Computed values

Formula; Symmetry; System; Theory; Calculated bandgap energy [eV]; expt.
Mo2RhNiAl4; R-3m; at 4 GPa; LDA; 0.00; -
CFK3O3; R-3c; +2% (10-10) biaxial strain; HSE06@PBE; 5.52; -
HfS7SeSn3; Pm; +1% axial strain in the [100] direction; optB88-vdW; 0.00; -
alpha-alane (AlH3); -; -1.5% (10-10) biaxial strain; HSE06@PBE; 3.83; unstrained AlH3 (R-3c): optical gap = 3.72 eV (powder, UV-vis diffuse reflectance absorption edge)
CsAlSeTe; Fmmm; +1.5% uniaxial strain along [010]; PBE0@PBE; 3.67; -
SeTeZn2; Pmn21; -; GLLB-SC; 1.36; ZnSe0.5Te0.5 (alloy, F-43m): band gap = 2.3 eV
ThGeO4; I41/amd; -1% uniaxial strain along [100]; HSE06; 5.77; -
CInMn3; Pm-3m; FM; revPBE; 0.00; -